Simulation summary

crystal	space group	theory	remark	result	expt.
PdAlO4	I41md, no. 109	r2SCAN	-	G-modulus 104 GPa; E 270 GPa	-
CsTi9N12	C2/m, no. 12	r2SCAN	-	total magnetic moment per atom 0.0 μ_B/atom	-
K2(NO2)(NO3)	P21/m, no. 11	r2SCAN	-	crystal density 2.05 g cm⁻³; ΔE vs. competing phases 12 meV per atom; cohesion energy 3.85 eV per atom	-
(131)-oriented Nb5N6 surface	C2/m, no. 12	the study of adsorption in HSE06 (starting from r2SCAN's structures)	-	hydrogen adsorption energy calculated with the HSE06 hybrid functional -0.17 eV	-
(201)-oriented Mn3Ga4 surface	C2/m, no. 12	r2SCAN	-	surface energy per unit area 1.2 J/m2	-
Ga5V4O16(AsO4)·H2O	P1, no. 1	r2SCAN	-	formation energy -2.0 eV per atom	-
A15 Ta3Au	-	r2SCAN	the magnetic order is undecided	largest atom-resolved magnetic moment 0.07 μB; saturation magnetic polarisation Js 0.07 T; abs(P(EF)) 2 %; energy of the lowest non-ferromagnetic order relative to the ferromagnetic state 1 meV per magnetic atom	-
LuAcS3	Cmcm, no. 63	r2SCAN+rVV10	-	crystal density 6.76 g cm⁻³; ΔE vs. competing phases 10 meV per atom; cohesion energy 6.02 eV per atom	-
KZnP	P63/mmc, no. 194	r2SCAN	-	volume per atom 24 Å³ per atom	volume = 24.48 Å³/atom (diffraction)
Au	P63/mmc, no. 194	r2SCAN+rVV10	-	volume per atom 17 Å³ per atom	Au (Fm-3m): volume = 16.88 Å³/atom (293 K, diffraction)
In4Se5S	I-4m2, no. 119	HSE06	-	computed direct band gap 0.78 eV	-
Na2CdSe2	Ibam, no. 72	the study of doping limits (r2SCAN+rVV10, against HSE06's band edges)	-	n-type dopability limit below the conduction-band minimum (CBM) 0.41 eV	-
Cd4(BH4)I7	P3m1, no. 156	r2SCAN+rVV10	-	volume per atom 27 Å³ per atom	-
La2ZnSiN4	I-4, no. 82	HSE06	-	total magnetic moment per atom 0.0 μ_B/atom	-
MgO	R-3m, no. 166	DD-RSH-CAM	-	computed excess of the smallest direct bandgap over the fundamental bandgap at the DD-RSH-CAM level 0.00 eV	-
NiH4As2O8	P2/c, no. 13	r2SCAN+U	-	volume per atom 10 Å³ per atom	-